In4Se3S2 (C2/m); r2SCAN+rVV10 (remark: with most of the surface rearranged); elongation of the equilibrium shape 1.321; flatness of the equilibrium shape 1.08; share of the equilibrium shape on its main form of face 29 %; mean surface energy of the equilibrium shape 0.35 J/m²; formation energy of a 5 nm particle -0.573 eV per atom; sphericity of the equilibrium shape 0.89
orthorhombic FeMoTa4 (Cmmm); DFT (r2SCAN); volume 16.4 Å³/atom
CdSiN2 (Pna21), (100) surface; r2SCAN+rVV10; semilocal electron affinity 3.59 eV; semilocal ionisation energy 5.59 eV
monoclinic Ti8K2O17 (C2/m); r2SCAN+U; volume 13.2 Å³/atom
Bi7Ta3O18 (C2/m), Fe on Bi's site; r2SCAN, against HSE06's band edges; defect's donor level, below the conduction-band bottom 3.12 eV; defect's acceptor level, above the valence-band top 2.12 eV; defect's deepest level, from the nearer band edge 1.42 eV
cubic VCsN2 (Fd-3m); DFT (r2SCAN); volume 18.0 Å³/atom
trigonal Tl4P2O7 (P-3m1); r2SCAN+rVV10; bulk modulus 49 GPa
monoclinic NiMnSi2 (P2_1); r2SCAN+rVV10; volume 11.2 Å³/atom
langasite-type TaFe3Sr3Si2O14; DFT (r2SCAN); density 4.80 g/cm³; energy above competing phases 14 meV/atom; cohesive energy 6.08 eV/atom
Bi2Sn3Te2S4 (R-3m); r2SCAN+rVV10; density 6.32 g/cm³; energy above competing phases 55 meV/atom; cohesive energy 3.37 eV/atom
tetragonal Nb4SrO6 (P4/mmm); DFT (r2SCAN); bulk modulus 207 GPa
calcite-type MgCO3, ion: Cu, by: interstitial, directions: 1; a search for hops corrected in HSE06 (with a learned potential, which alone relaxed some or all structures); migration barrier for interstitial Cu along the easiest path, by HSE06 0.846 eV
monoclinic Sn2ZnAs3 (Cc); DFT (r2SCAN); energy of formation -0.10 eV/atom
kappa-Co3AlC (Pm-3m); DFT (r2SCAN); density 6.97 g/cm³; energy above competing phases 112 meV/atom; cohesive energy 5.18 eV/atom; states at Fermi level 0.35 per eV per atom
monoclinic Ga4Ni36B32S (Pm), without spin polarization; DFT (r2SCAN); energy of formation -0.19 eV/atom
Mg2O(OH)2 (P-3m1); the RPA on parting layers (on PBEsol's orbitals, with r2SCAN+rVV10's spacing and relaxation); exfoliation energy by the RPA 22.3 meV/Å²
SrGd2BeO5 (Pna21), ion: Cu, by: interstitial, directions: 1; a search for hops corrected in HSE06 (with a learned potential, which alone relaxed some or all structures) (remark: here with no correction for the supercell's size); migration barrier for interstitial Cu along the easiest path, by HSE06 0.903 eV
Pd13Al2 (C2/m), (13-2) surface; DFT (r2SCAN); work function 5.05 eV
orthorhombic SnSrS3 (Pnma); DFT (r2SCAN); net moment 0.00 μB/atom
trigonal Ta17AuLi18O36 (P3m1); hybrid DFT (HSE06); computed band gap 1.00 eV
monoclinic NiHf2P (P2_1/m); DFT (r2SCAN); density 11.53 g/cm³; energy above competing phases -54 meV/atom; cohesive energy 6.23 eV/atom; states at Fermi level 0.51 per eV per atom
Ba3CaGe2 (P21/m); r2SCAN+rVV10; energy of formation -0.70 eV/atom
ZrCu4Ag (F-43m), neutral Cu vacancy, Cu-rich; r2SCAN+rVV10; defect formation energy 1.29 eV
Mn3Co2 (R-3m), (0001) surface; DFT (r2SCAN); surface energy 2.34 J/m2
orthorhombic VSr2O4Br (Pbcm), fluorine dopant on an oxygen site (F_O); the study of a defect in HSE06 (on r2SCAN's structures); dopant donor level below the conduction-band bottom, by HSE06 2.19 eV; defect's deepest level by HSE06, from the nearer band edge 2.19 eV
rhombohedral InNaS2 (R-3m); r2SCAN+rVV10; computed least direct gap 2.52 eV
1T-PtS2 (P-3m1); r2SCAN+D4; energy of formation -0.45 eV/atom; vs measured: formation enthalpy -110 kJ/mol (298 K, thermochemical tables)
tetragonal Zr8N5 (P-4m2); r2SCAN+rVV10; energy of formation -1.58 eV/atom
SrRh4Sb2 (P42/mnm); DFT (r2SCAN); bulk modulus 140 GPa
cubic MoSBr (F-43m); DD-r2SCANH with spin-orbit coupling; excess of the least direct gap over the band gap by DD-r2SCANH 0.02 eV
tetragonal GaFe15Ge4 (110) surface (P4/mmm); DFT (r2SCAN); surface energy 2.15 J/m2
monoclinic V4Sr4O11 (C2); DFT (r2SCAN); net moment 0.00 μB/atom